First-principles data

1. Cr2CoGe (P4/mmm, #123): DFT (PBEsol) N(E) within ~0.2 eV of EF 0.936 states/eV per atom, Fermi velocity averaged over the Fermi surface 2.159 10⁵ m/s
2. Ti3S4Te2 (P-3m1, #164): rev-vdW-DF2 N(E) within ~0.2 eV of EF 0.415 states/eV per atom
3. MnCo3 (P63/mmc, #194): optB88-vdW N(E) within ~0.2 eV of EF 1.857 states/eV per atom, spin polarization around the Fermi energy -21.80 %, max. atomic spin moment ms 2.567 Bohr magnetons; vs experimental value: Co0.75Mn0.25 (alloy, Fm-3m): ordered moment 0.6 μB (for Co, average moment)
4. Ag5Ni3 (P2/m, #10): HSE03 N(E) within ~0.2 eV of EF 0.410 states/eV per atom
5. La4ZnPdN4 (Cmmm): DFT-LDA N(E) within ~0.2 eV of EF 0.413 states/eV per atom
6. ζ′-Au5Sn: mBEEF (remark: doubtful: the k-mesh, or the interpolation on it, may be too coarse) N(E) within ~0.2 eV of EF 0.269 states/eV per atom
7. VO (P-62m, #189), using the TiO cell parameters: r2SCAN+SOC (remark: doubtful: the run may have ended in a false, metastable or unconverged electronic or spin state) N(E) within ~0.2 eV of EF 0.926 states/eV per atom, max. atomic spin moment ms 1.191 Bohr magnetons
8. Ti3SiC (Pm-3m, #221): DFT-LDA N(E) within ~0.2 eV of EF 0.928 states/eV per atom
9. Ba2DyBiO6 (Fm-3m, #225), at a pressure of 4 GPa: DFT (PBEsol) N(E) within ~0.2 eV of EF 0.350 states/eV per atom, spin polarization around the Fermi energy -97.08 %, max. atomic spin moment ms 4.898 Bohr magnetons
10. BaPbAu2As2 (P-3m1, #164): HSE06 hybrid DFT N(E) within ~0.2 eV of EF 0.105 states/eV per atom
11. IrCo3 (Pm-3m, #221), using the IrPd3 cell parameters: rMS-RPBEl (remark: doubtful) N(E) within ~0.2 eV of EF 1.024 states/eV per atom
12. CoPtCu5 (Cm, #8): DFT (PBEsol) N(E) within ~0.2 eV of EF 0.716 states/eV per atom, spin polarization around the Fermi energy -53.28 %, max. atomic spin moment ms 1.581 Bohr magnetons
13. NiIr2Cu3 (Pmmm): HSEsol N(E) within ~0.2 eV of EF 0.475 states/eV per atom
14. MoAgPt (Cmmm, #65): r2SCAN+SOC N(E) within ~0.2 eV of EF 0.728 states/eV per atom
15. BaMgAg2Au3 (C2, #5): r2SCAN+SOC N(E) within ~0.2 eV of EF 0.323 states/eV per atom
16. Hf3NiO (Cmcm, #63): DFT (PBEsol) N(E) within ~0.2 eV of EF 0.651 states/eV per atom, Hill shear modulus 86.68 GPa, E_Hill 224.1 GPa, νH 0.293, longitudinal sound speed in the polycrystalline material 4.699 km/s, transverse wave speed cT in a polycrystalline solid 2.543 km/s
17. HfNbF6 (Fm-3m, #225): DFT-LDA (remark: doubtful: a missing or small moment may come from starting with too little spin, or none) N(E) within ~0.2 eV of EF 1.266 states/eV per atom
18. Mo2Co3Ni3 (P-6m2, #187), using the Mo2Ru3Ni3 cell parameters: r2SCAN meta-GGA N(E) within ~0.2 eV of EF 1.110 states/eV per atom
19. Ta4FeIr3 (I4/mmm, #139): optB88-vdW N(E) within ~0.2 eV of EF 0.895 states/eV per atom
20. W (Fd-3m, #227): BEEF-vdW N(E) within ~0.2 eV of EF 1.458 states/eV per atom
21. Ta6FeSb2 (P-62m, #189): DFT-LDA N(E) within ~0.2 eV of EF 0.612 states/eV per atom
22. Ba2TcSe4 (I4/mmm), +2.4% biaxial strain in the (100) plane: vdW-DF3-opt2 N(E) within ~0.2 eV of EF 0.624 states/eV per atom
23. Y6Al2CN (P4/mmm): OFR2 N(E) within ~0.2 eV of EF 0.311 states/eV per atom
24. Nb4AlSn (I422, #97): r2SCAN meta-GGA N(E) within ~0.2 eV of EF 0.841 states/eV per atom, Hill shear modulus 65.51 GPa, E_Hill 172.8 GPa, elastic modulus C11 238.7 GPa, elastic modulus C12 134.3 GPa, elastic modulus C13 110.3 GPa
25. Co2TiCu2 (R-3m, #166): r2SCAN meta-GGA N(E) within ~0.2 eV of EF 0.618 states/eV per atom, spin polarization around the Fermi energy -7.72 %, max. atomic spin moment ms 1.434 Bohr magnetons
26. HfAuGa (P-62m, #189), using the HfRhGa cell parameters: r2SCAN+SOC N(E) within ~0.2 eV of EF 0.492 states/eV per atom
27. Cu2Al3 (P-3m1, #164), ε_[1-100] = +0.8%, uniaxial: HSE06 hybrid DFT N(E) within ~0.2 eV of EF 0.185 states/eV per atom
28. CsFeSb (P4/nmm, #129), at a pressure of 2 GPa: DFT (PBEsol) N(E) within ~0.2 eV of EF 1.039 states/eV per atom, max. atomic spin moment ms 2.036 Bohr magnetons
29. Sc2AuTl (P4/mmm): optB88-vdW N(E) within ~0.2 eV of EF 0.875 states/eV per atom, Fermi velocity averaged over the Fermi surface 3.241 10⁵ m/s, Hill shear modulus 29.81 GPa, E_Hill 79.86 GPa, elastic modulus C11 112.5 GPa, elastic modulus C12 65.98 GPa
30. Co3AgAl4 (P3m1, #156), using the Co3CuAl4 cell parameters: DFT-LDA N(E) within ~0.2 eV of EF 0.817 states/eV per atom, spin polarization around the Fermi energy -25.08 %, max. atomic spin moment ms 1.243 Bohr magnetons
31. PtZn2Cu4 (R3m, #160): DFT (PBEsol) N(E) within ~0.2 eV of EF 0.345 states/eV per atom
32. NiB4 (R-3m), +1.6% biaxial strain in the (0001) plane, other dimensions held: HSE06 hybrid DFT N(E) within ~0.2 eV of EF 0.107 states/eV per atom, energy difference ΔE with respect to the unstrained lattice 6.211 meV atom⁻¹, average in-plane stress (σxx + σyy)/2 (tensile > 0) 8.360 GPa